Crystal; Space group; System; Method; Remark; Result; measured
tetragonal zirconium(IV) oxide; -; +0.75% [100]/[001] shear strain; HSE06+BSE; -; refractive index at 589 nm with excitons 2.336; ZrO2 (tetragonal, P42/nmc): refractive index = 2.05 (film, visible region, approximate)
tin ditelluride (SnTe2); P6_3mc, hexagonal; -; mBEEF; -; computed band gap 0.00 eV; -
C10H7As3; P-1; -; r2SCAN+rVV10; -; energy of formation 0.24 eV per atom; -
Cu4O3; I4_1/amd, tetragonal; -; DFT (r2SCAN); -; "reflectance at 589 nm 28.73 %; refractive index at 589 nm 2.852; extinction coefficient at 589 nm 1.082; refractive index at 193 nm 1.258; extinction coefficient at 193 nm 1.464"; -
Nb8Co4SnSb3; Cm, monoclinic; fixed Hf8Co4SnSb3 cell; DFT (r2SCAN); -; net moment 0.48 μB per atom; -
Ga3Al3Sb2PAs3; Cm, monoclinic; under uniaxial strain of +1.5% in the [100] direction; DFT (PBEsol); -; volume 24.4 Å³ per atom; -
In2Ga2Te3S; Cm, monoclinic; -; HSE12s; doubtful: the cells may differ in a second way, such as a distortion that only some of them made, so their differences needn't come from the stated change; computed band gap 0.38 eV; -
Ag5Al4; P-1; -; PET-MAD-S 1.6 (machine-learned potential); -; volume 16.5 Å³ per atom; -
orthorhombic barium indium oxide; -; -; HLE17; -; mean electron mass 0.31 electron masses; -
sodium hexafluorohafnate(IV) (Na2HfF6); Immm, orthorhombic; -; LDA+U; -; mean electron mass 3.85 electron masses; -
Sc4P2SbAsO16; Immm, orthorhombic; under uniaxial strain of +2.4% in the [010] direction; DFT (r2SCAN); -; volume 10.6 Å³ per atom; -
Pb4SSe2Te; F222, orthorhombic; -; MS1; doubtful; mean electron mass 0.16 electron masses; -
germanium disulphide (GeS2); P3_121, trigonal; -; DFT (r2SCAN); -; "density 3.249 g/cm³; mean distance to the nearest neighbour 2.231 Å; lattice constant a 5.876 Å; lattice constant c 7.011 Å; mean distance from the S site to its 2 nearest neighbours 2.235 Å"; GeS2 (orthorhombic, Fdd2): density = 2.94 g/cm³ (single crystal)
Mg4GaPb; Fd-3m, cubic; -; DFT (r2SCAN); -; "density 4.247 g/cm³; mean distance to the nearest neighbour 2.814 Å; lattice constant a 13.28 Å"; -
Li2MnZrSe4; P2/m; spins alternating (010) planes; DFT (r2SCAN); -; net moment 0.00 μB per atom; -
tantalum monophosphide (TaP); Fm-3m, cubic; -; DFT (PBEsol); -; bulk modulus 200 GPa; TaP (I41md): bulk modulus = 225 GPa (synchrotron XRD in a diamond anvil cell)
chalcopyrite-type zinc silicon diphosphide; -; -2.4% biaxial strain parallel to (110), zero out-of-plane strain; revPBE0; -; computed smallest direct gap 2.455 eV; unstrained ZnSiP2 (I-42d): smallest direct gap = 3.03 eV (80 K, thermoreflection)
C14H8Se2; P21/c; +1% biaxial strain in the (100) plane; TASK; -; mean electron mass 2.48 electron masses; -
LiSc2BiO6; R3, rhombohedral; -2.25% isotropic strain within the (0001) plane; BEEF-vdW; doubtful; mean electron mass 0.78 electron masses; -
Ti2NbMoC3; Cm, monoclinic; -; DFT (r2SCAN); -; computed band gap 0.00 eV; -
chromium dinitride (CrN2); P-6m2, hexagonal; -; SevenNet-l3i5 (machine-learned potential); -; "elastic constant C44 85.44 GPa; Poisson's ratio (Hill average) 0.341; longitudinal speed of sound in a polycrystal 9.428 km/s; transverse speed of sound in a polycrystal 4.626 km/s; elastic Debye temperature 778.3 K"; -
Ge2H2Cl4; P2_1/c, monoclinic; -; r2SCAN+D3(BJ); -; computed smallest direct gap 4.583 eV; -
Pb2Sn2STe3; P4mm; -; DFT (r2SCAN); -; "lattice constant a 4.503 Å; lattice constant c 12.81 Å; density 6.819 g/cm³; mean distance to the nearest neighbour 2.979 Å"; -
BaYCu2Ga2; P-3m1, trigonal; under uniaxial strain of +2.4% in the [1-100] direction; DFT (PBEsol); -; "density of states within about 0.2 eV of the Fermi level 0.684 states/eV per atom; energy relative to the unstrained cell 2.372 meV/atom; uniaxial stress, positive in tension 1.646 GPa"; -